formula & symmetry & method & atomic volume [Å3/atom] & expt. \\
\hline
KGeF3 & R3m, No. 160 & r2SCAN+rVV10 & 18.2 & - \\
lanthanum orthoniobate & Cmc2_1, No. 36 & r2SCAN & 13.7 & LaNbO4 (C2/c): volume 13.85 Å³/atom (diffraction) \\